Computed values

Within r2SCAN+U, KVTcO5 (C2/c) is found to have a net magnetic moment μ of 0.0 μB/atom.
CrVO4-type InPO4 was studied in DFT-PBE, where its D_calc equals 4.57 g/cc and its E_coh per atom equals 5.04 eV/atom. In the lab, it shows a density of 4.828 g/cm³ (orthorhombic).
W3Ru4SnB2 (P4/mbm) was studied in DFT-PBE, where its calculated energy band gap equals 0.0 eV.
Within DFT-r2SCAN, EuRh2As2 (I4/mmm) is found to have a D_calc of 8.83 g/cc, a formation energy ΔEcp relative to the most competing phases of -31 meV/atom, an E_coh per atom of 4.68 eV/atom and an electronic DOS g(EF) of 0.55 per eV per atom.
K4Mn3F12 (Cmmm) was studied in r2SCAN+U, where its mean atomic volume equals 15 Å³ per atom. In experiments on K4Mn3F12 (I41/amd), the volume is 14.97 Å³/atom (diffraction).
Within r2SCAN+U, FeTaO4 (P2/c) is found to have a D_calc of 7.61 g/cc.
Within DFT-r2SCAN, NaAgAs2S4 (P1) is found to have a D_calc of 3.78 g/cc, a formation energy ΔEcp relative to the most competing phases of 15 meV/atom and an E_coh per atom of 3.12 eV/atom.
Within DFT-r2SCAN, NbReO6 (P2_1/m) is found to have a net magnetic moment μ of 0.0 μB/atom.
CaGd2TlN (P4/mmm) was studied in DFT-r2SCAN, where its largest local moment equals 7.01 μB, its magnetic polarization J equals 0.00 T, its absolute value of the spin polarization at EF equals 0.0 % and its energy advantage of parallel spin alignment over the best alternative arrangement equals -38 meV per magnetic atom.
Within DFT-r2SCAN, KH2PO4 (Cc) is found to have a net magnetic moment μ of 0.0 μB/atom.
KZrTe2 (R3m) was studied in r2SCAN+rVV10, where its mean atomic volume equals 31 Å³ per atom.
Within DFT-PBEsol, LiNdMg4Pt3 (Amm2) is found to have a D_calc of 8.17 g/cc and an electronic DOS g(EF) of 0.41 per eV per atom.
KMnP (P4/nmm) was studied in DFT-HSE06, where its calculated minimum vertical gap between the valence and conduction bands equals 2.13 eV.
Within DFT-r2SCAN, FeSi4P4 (P1) is found to have a D_calc of 3.39 g/cc, a formation energy ΔEcp relative to the most competing phases of -24 meV/atom and an E_coh per atom of 4.36 eV/atom.
Within DFT-r2SCAN, EuIr2 (Fd-3m) is found to have a D_calc of 16.13 g/cc, a formation energy ΔEcp relative to the most competing phases of -189 meV/atom, an E_coh per atom of 6.06 eV/atom and an electronic DOS g(EF) of 1.42 per eV per atom.
SrBe2(BO3)(PO4) (Pc) was studied in DFT-r2SCAN, where its net magnetic moment μ equals 0.0 μB/atom.